Computed values

Ti3Al (Pmmn) by DFT (PBEsol) -> volume per atom 16.2 Å3/atom [expt.: Ti3Al (P63/mmc): volume = 16.72 Å³/atom (300 K, diffraction)]
ordered Si0.5Sn0.25Ge0.25 (P-4m2), superlattice, 3/3 stacking by DFT (PBEsol) -> volume per atom 24.0 Å3/atom
Cs2PdBiSb (Amm2), superlattice, 1/1 stacking by DFT (r2SCAN) -> volume per atom 41.0 Å3/atom
antiperovskite Ti3InN by PET-OMat-S (machine-learned potential) -> volume per atom 14.9 Å3/atom
ordered MgAgAs0.5P0.5 (P4/nmm), superlattice, 4/4 stacking by PET-OMAD-S (machine-learned potential) -> volume per atom 17.9 Å3/atom
TiNbMoCu (Pmmm), superlattice, 2/2 stacking by DFT (PBEsol) -> volume per atom 15.1 Å3/atom
Zr2CuAs2 (P63/mmc) by hybrid DFT (HSE06) -> volume per atom 17.8 Å3/atom
YFeC2 (Cc) by SevenNet-0 (machine-learned potential) -> volume per atom 12.4 Å3/atom
ScNiZn (Imma) by MACE-MPA-0 (machine-learned potential) -> volume per atom 15.1 Å3/atom
WMoAsPBr2 (P3m1), superlattice, 1/1 stacking by r2SCAN+D3(BJ) -> volume per atom 19.8 Å3/atom
cubic perovskite PbSnO3 (Pm-3m) by SevenNet-l3i5 (machine-learned potential) -> volume per atom 14.0 Å3/atom [expt.: PbSnO3 (Fd-3m): volume = 15.39 Å³/atom (diffraction)]
HfScRu (Pmmm), superlattice, 1/1 stacking by DFT (r2SCAN) -> volume per atom 18.7 Å3/atom
Cr2As (Fm-3m) by DFT (PBEsol) (remark: not the ground state) -> volume per atom 14.7 Å3/atom [expt.: Cr2As (P4/nmm): volume = 13.64 Å³/atom (diffraction)]
PtGeO (Pca21) by DFT (r2SCAN) -> volume per atom 14.0 Å3/atom
LiLuPdGe (F-43m) by SevenNet-0 (machine-learned potential) -> volume per atom 16.7 Å3/atom
Nb2NiRu (Pmma), superlattice, 4/4 stacking by DFT (r2SCAN) -> volume per atom 14.9 Å3/atom